Sn5S6Te4 (P3m1), +0.8% biaxial strain in the (0001) plane by r2SCAN+D3(BJ) => lattice parameter along the a axis 3.861 Å, c-axis lattice parameter 31.10 Å, mass density 5.361 g/cm³, average nearest-neighbor distance 2.704 Å, minimum first-shell distance around Te 2.885 Å, d_max from Te to its first coordination shell 2.894 Å
YNiIn (P-62m) by DFT-r2SCAN => lattice parameter along the a axis 7.434 Å, c-axis lattice parameter 3.767 Å, mass density 7.252 g/cm³, average nearest-neighbor distance 2.788 Å, shortest interatomic distance involving Ni 2.663 Å [expt.: a = 7.486, c = 3.784 Å (Fe2P type)]
Cu₃SbTe₄ (Fmm2), ordered I4̄2m structure by DFT-PBEsol => lattice parameter along the a axis 8.513 Å, cell length b 8.536 Å, c-axis lattice parameter 11.99 Å, mass density 6.274 g/cm³, average nearest-neighbor distance 2.573 Å
tin nickel fluoride (Sn₂NiF₆) (Cmce) by PBE+U => lattice parameter along the a axis 16.93 Å, cell length b 5.750 Å, c-axis lattice parameter 5.741 Å
Y₃PS₂ (C2/m), ordered Immm structure by DFT-r2SCAN => lattice parameter along the a axis 6.823 Å, cell length b 11.87 Å, c-axis lattice parameter 3.945 Å, mass density 4.610 g/cm³, average nearest-neighbor distance 2.766 Å
potassium scandium ruthenium oxide (KScRu₂O₆) (P4/mmm), under 6 GPa pressure by DFT-r2SCAN => lattice parameter along the a axis 3.893 Å, c-axis lattice parameter 7.383 Å, mass density 5.673 g/cm³, average nearest-neighbor distance 2.049 Å, minimum first-shell distance around K 2.752 Å, d_max from K to its first coordination shell 2.936 Å
CoNiGe₂Si₂ (R3m), ε_biax = +2% in the (0001) plane by DFT-r2SCAN => lattice parameter along the a axis 3.942 Å, c-axis lattice parameter 18.84 Å, mass density 6.271 g/cm³, average nearest-neighbor distance 2.321 Å, minimum first-shell distance around Si 2.246 Å, d_max from Si to its first coordination shell 2.405 Å
intermetallic Ti₂Co₄Al₃ (P3̄m1) by DFT-r2SCAN => lattice parameter along the a axis 4.155 Å, c-axis lattice parameter 7.695 Å, mass density 5.952 g/cm³, average nearest-neighbor distance 2.438 Å
2H-GaAs, ε_biax = -1.5% in the (112̄0) plane by DFT-HSE06 => lattice parameter along the a axis 3.966 Å, c-axis lattice parameter 6.494 Å, mass density 5.364 g/cm³, average nearest-neighbor distance 2.432 Å, minimum first-shell distance around Ga 2.432 Å, d_max from Ga to its first coordination shell 2.446 Å [expt.: unstrained GaAs (P63mc): a = 3.989, c = 6.564 Å (powder); unstrained GaAs (zincblende, F-43m): density = 5.316 g/cm³ (300 K)]
sodium tantalum iodide (NaTaI₆) (C2/m), ε_biax = +2% in the (010) plane by HSE06+D3 => lattice parameter along the a axis 7.735 Å, cell length b 12.33 Å, c-axis lattice parameter 7.476 Å, mass density 4.769 g/cm³, average nearest-neighbor distance 2.794 Å, minimum first-shell distance around Na 3.161 Å
GeAs4STe6 (P-3m1), +1.5% biaxial strain in the (0001) plane by r2SCAN+rVV10 => lattice parameter along the a axis 4.073 Å, c-axis lattice parameter 22.66 Å, mass density 5.967 g/cm³, average nearest-neighbor distance 2.843 Å, minimum first-shell distance around Te 2.827 Å, d_max from Te to its first coordination shell 3.002 Å
barium zinc antimonide (BaZnSb₂) (P4/nmm) by DFT-r2SCAN => lattice parameter along the a axis 4.470 Å, c-axis lattice parameter 12.18 Å, mass density 6.091 g/cm³, average nearest-neighbor distance 3.057 Å [expt.: BaZnSb2 (SrZnBi2 type, I4/mmm): density = 6.12 g/cm³ (single crystal, X-ray density, X-ray diffraction)]
Hg₂Cd₄S₃Se₃ (P3m1) by DFT-HSE06 => lattice parameter along the a axis 4.266 Å, c-axis lattice parameter 20.89 Å, mass density 5.974 g/cm³, average nearest-neighbor distance 2.588 Å, minimum first-shell distance around Se 2.635 Å, d_max from Se to its first coordination shell 2.674 Å
yttrium molybdenum carbide (Y₂Mo₂C₃) (C2/m) by DFT-r2SCAN => lattice parameter along the a axis 11.76 Å, cell length b 3.345 Å, c-axis lattice parameter 5.729 Å, mass density 6.478 g/cm³, average nearest-neighbor distance 2.181 Å, conventional unit-cell parameter β 112.6 °
Ti2PdNi3Al2 (P3m1) by DFT-r2SCAN => lattice parameter along the a axis 4.040 Å, c-axis lattice parameter 7.787 Å, mass density 6.520 g/cm³, average nearest-neighbor distance 2.442 Å, minimum first-shell distance around Pd 2.496 Å, d_max from Pd to its first coordination shell 2.741 Å
lanthanum copper oxide (LaCuO₃) (R3̄c), uniaxially strained by -1% along [0001] by DFT-r2SCAN => lattice parameter along the a axis 5.511 Å, c-axis lattice parameter 13.04 Å, mass density 7.276 g/cm³, average nearest-neighbor distance 2.052 Å, minimum first-shell distance around La 2.472 Å, d_max from La to its first coordination shell 2.708 Å [expt.: unstrained LaCuO3 (trigonal, R-3c): a = 5.499, c = 13.217 Å]
calcium aluminum selenide (Ca₂Al₂Se₅) (P3̄m1) by HSE06+D3 => lattice parameter along the a axis 4.006 Å, c-axis lattice parameter 16.83 Å, mass density 3.755 g/cm³, average nearest-neighbor distance 2.526 Å
C10H4Cl2N2S (P-1), at 3 GPa by HSE06+D3 => lattice parameter along the a axis 6.395 Å, cell length b 8.316 Å, c-axis lattice parameter 9.072 Å, mass density 2.013 g/cm³, average nearest-neighbor distance 1.278 Å, minimum first-shell distance around H 1.080 Å [expt.: C10H4Cl2N2S (P-1): a = 6.888, b = 8.696, c = 9.612 Å (single crystal, 299 K, single-crystal diffraction, on the paper's own axes)]
Hf₃SSe₂Te₃ (P3m1) by r2SCAN+rVV10 => lattice parameter along the a axis 3.831 Å, c-axis lattice parameter 19.41 Å, mass density 7.461 g/cm³, average nearest-neighbor distance 2.734 Å, minimum first-shell distance around Hf 2.547 Å, d_max from Hf to its first coordination shell 2.857 Å
orthorhombic PdSn, uniaxially strained by +1.5% along [100] by DFT-r2SCAN => lattice parameter along the a axis 6.242 Å, cell length b 3.863 Å, c-axis lattice parameter 6.486 Å, mass density 9.561 g/cm³, average nearest-neighbor distance 2.672 Å, minimum first-shell distance around Sn 2.672 Å [expt.: PdSn (Pnma): a = 6.13, b = 3.87, c = 6.32 Å (diffraction, on the paper's own axes)]
CF₄ phase II, ε_biax = +0.5% in the (001) plane by HSE06+D3 => lattice parameter along the a axis 8.563 Å, cell length b 4.325 Å, c-axis lattice parameter 8.392 Å, mass density 2.166 g/cm³, average nearest-neighbor distance 1.326 Å, minimum first-shell distance around C 1.325 Å [expt.: CF4 (C2/c): a = 8.435, b = 4.32, c = 8.48 Å (diffraction, on the paper's own axes)]
VZrS₂Se₂ (P3̄m1), under 3 GPa pressure by rev-vdW-DF2 => lattice parameter along the a axis 3.470 Å, c-axis lattice parameter 11.32 Å, mass density 5.125 g/cm³, average nearest-neighbor distance 2.516 Å, minimum first-shell distance around Zr 2.529 Å, d_max from Zr to its first coordination shell 2.529 Å
NiCu2 (C2/m), at 16 GPa by DFT-r2SCAN => lattice parameter along the a axis 8.082 Å, cell length b 2.444 Å, c-axis lattice parameter 6.886 Å, mass density 10.02 g/cm³, average nearest-neighbor distance 2.414 Å
NaO₂I (C2/c) by DFT-PBEsol => lattice parameter along the a axis 6.657 Å, cell length b 6.578 Å, c-axis lattice parameter 6.752 Å, mass density 4.672 g/cm³, average nearest-neighbor distance 2.026 Å, conventional unit-cell parameter β 119.0 °
strontium lanthanum hafnium oxide (SrLa₂HfO₆) (R3̄) by DFT-HSE06 => lattice parameter along the a axis 6.115 Å, c-axis lattice parameter 14.66 Å, mass density 6.716 g/cm³, average nearest-neighbor distance 2.179 Å
1T-NbSe2 (P-3m1) by r2SCAN+D3(BJ) => lattice parameter along the a axis 3.483 Å, c-axis lattice parameter 6.248 Å, mass density 6.345 g/cm³, average nearest-neighbor distance 2.599 Å, shortest interatomic distance involving Nb 2.599 Å [expt.: a = 3.53, c = 6.29 Å (CdI2 type, listed with 1050 C); NbSe2 (P63/mmc): density = 6480 kg/m³, or 6.48 g/cm³]
zirconium hafnium aluminum nitride (Zr₄HfAlN₆) (C2/m) by DFT-r2SCAN => lattice parameter along the a axis 12.37 Å, cell length b 3.260 Å, c-axis lattice parameter 8.049 Å, mass density 7.044 g/cm³, average nearest-neighbor distance 2.047 Å, conventional unit-cell parameter β 108.1 °
C8H20Cu2I2N4S4 (P-1), at 2 GPa by r2SCAN+D3(BJ) => lattice parameter along the a axis 7.073 Å, cell length b 7.587 Å, c-axis lattice parameter 8.940 Å, mass density 2.614 g/cm³, average nearest-neighbor distance 1.278 Å, minimum first-shell distance around I 2.523 Å [expt.: C8H20Cu2I2N4S4 (P-1): a = 7.429, b = 8.076, c = 9.614 Å (single crystal, 296 K, single-crystal X-ray diffraction, on the paper's own axes)]
intermetallic Cu₄Al (R3̄m) by DFT-PBEsol => lattice parameter along the a axis 2.612 Å, c-axis lattice parameter 30.71 Å, mass density 7.716 g/cm³, average nearest-neighbor distance 2.531 Å, minimum first-shell distance around Cu 2.514 Å, d_max from Cu to its first coordination shell 2.612 Å
intermetallic RuNi₂Cu₃ (Pm), ε_biax = +1% in the (010) plane by DFT-r2SCAN => lattice parameter along the a axis 4.438 Å, cell length b 2.508 Å, c-axis lattice parameter 6.288 Å, mass density 9.705 g/cm³, average nearest-neighbor distance 2.499 Å, minimum first-shell distance around Ni 2.484 Å
titanium nickel sulfide (Ti₃NiS₆) (R3̄), uniaxially strained by -1.5% along [11̄00] by DFT-r2SCAN => lattice parameter along the a axis 5.822 Å, c-axis lattice parameter 16.99 Å, mass density 3.908 g/cm³, average nearest-neighbor distance 2.380 Å, minimum first-shell distance around Ni 2.360 Å, d_max from Ni to its first coordination shell 2.391 Å [expt.: unstrained Ti3NiS6 (R-3): a = 5.88, c = 16.98 Å (diffraction)]
Ge₄SeTe₃ (Pmc2₁), ε_biax = -1.5% in the (001) plane by r2SCAN+rVV10 => lattice parameter along the a axis 8.127 Å, cell length b 4.185 Å, c-axis lattice parameter 11.99 Å, mass density 6.127 g/cm³, average nearest-neighbor distance 2.695 Å, minimum first-shell distance around Se 2.560 Å